Simulation summary

Q: What does GGA-PBE give for Ga2TeSe (Fmmm, No. 69)?
A: The formation energy is -0.33 eV per atom.

Q: What does LDA give for SiGe (P63/mmc) (+2.4% uniaxial strain along [11-20])?
A: The volume is 21.4 Å³ per atom.

Task: estimate the r²SCAN result for epsilon-Ti2N (P4_2/mnm, No. 136).
Answer: lattice constant a 4.943 Å, lattice constant c 3.028 Å, density 4.927 g/cm³, mean distance to the nearest neighbour 2.075 Å, shortest distance from Ti to its first shell of neighbours 2.075 Å and longest distance from Ti to its first shell of neighbours 2.076 Å
In experiments on it, a = 4.945, c = 3.034 Å (database) and the density is 4.91 g/cm³ (X-ray density).

Q: What does GLLB-SC give for HfZrS2Se2 (P3m1, No. 156)?
A: The calculated band gap is 1.20 eV.

Task: estimate the SevenNet-l3i5 (machine-learned potential) result for MgCdZnO3 (Cm, No. 8).
Answer: bulk modulus 110 GPa

Q: What does PBE+D3(BJ) give for ScTaS2Te2 (P3m1, No. 156)?
A: The lattice constant a is 3.501 Å, the lattice constant c is 13.26 Å, the density is 6.431 g/cm³ and the mean distance to the nearest neighbour is 2.619 Å.

Task: estimate the SevenNet-0 (machine-learned potential) result for RuCoNiAl6 (P3m1, No. 156) (remark: without LO-TO splitting).
Answer: highest zone-center phonon 297 cm⁻¹

Q: What does WC give for AlB2 (P6/mmm, No. 191) (+2.25% biaxial strain in the (10-10) plane, other dimensions held)?
A: The lowest optical phonon at the zone centre (negative if imaginary) is 257.9 cm⁻¹.

Task: estimate the AM05 result for dolomite CaMgC2O6 (remark: doubtful: it includes the strain energy of another functional's geometry).
Answer: formation energy -2.16 eV per atom
Experimentally, it has a formation enthalpy of -2326.3 kJ/mol (298.15 K).

Task: estimate the SevenNet-l3i5 (machine-learned potential) result for Mg4N (Pm-3m, No. 221).
Answer: formation energy -0.13 eV per atom

Task: estimate the GGA-PBEsol result for CoMn (Pmmn, No. 59).
Answer: volume 10.1 Å³ per atom

Task: estimate the r²SCAN result for stishovite (SiO2).
Answer: calculated smallest direct gap 5.957 eV
In the lab, it shows an optical gap of 8.75 eV (single crystal, 290 K, optical absorption threshold).

Task: estimate the r2SCAN0 result for rutile-type FeF2 (-0.5% uniaxial strain along [001]).
Answer: calculated band gap 4.65 eV

Q: What does rev-vdW-DF2 give for HfZrCN (R3m, No. 160) (remark: doubtful: it includes the strain energy of another functional's geometry)?
A: The formation energy is -1.61 eV per atom.

Task: estimate the r²SCAN result for NiAs-type AlP (-0.5% biaxial strain in the (0001) plane).
Answer: calculated band gap 0.00 eV
Experiment gives unstrained AlP (F-43m) a band gap of 2.45 eV (300 K, indirect).

Q: What does HSE06 give for tetragonal perovskite BaTiO3 (on the lattice of PbTiO3)?
A: The calculated band gap is 3.41 eV.
Measurements on unstrained BaTiO3 (tetragonal, P4mm) find a band gap of 3.2 eV (approximate).

Task: estimate the GGA-PBE result for MgZnO2 (Cmmm) (-0.8% biaxial strain in the (001) plane).
Answer: longest distance from O to its first shell of neighbours 2.029 Å and strain normal to the (001) plane 0.752 %

Task: estimate the GGA-PBEsol result for Cu4CoNiSn2 (Amm2, No. 38) (+2.4% uniaxial strain along [001]).
Answer: density of states within about 0.2 eV of the Fermi level 0.582 states/eV per atom

Q: What does PET-MAD-S 1.6 (machine-learned potential) give for Zn10SSe8Te (Cm, No. 8) (remark: without LO-TO splitting)?
A: The highest zone-center phonon is 289 cm⁻¹.

Q: What does PET-MAD-S 1.6+D3(BJ) (machine-learned potential) give for BaAuTeF (P4/nmm, No. 129) (remark: without LO-TO splitting)?
A: The highest zone-center phonon is 218 cm⁻¹.

Q: What does HSE06 give for Mn2SbBr (P3m1)?
A: The calculated band gap is 0.00 eV.

Q: What does GGA-PBE give for trigonal BaSi2 (P-3m1) (+1.5% shear strain between [11-20] and [0001])?
A: The density of states within about 0.2 eV of the Fermi level is 0.330 states/eV per atom, the energy relative to the unstrained cell is 0.851 meV/atom and the shear stress is 0.710 GPa.

Q: What does PBE+D3(BJ) give for rock-salt GaAs (Fm-3m)?
A: The bulk modulus is 80 GPa.
Measurements on GaAs (zincblende, F-43m) find a bulk modulus of 75.4 GPa.

Q: What does GGA-PBE give for H2FeSeO5 (C2/c, No. 15)?
A: The formation energy is -0.83 eV per atom.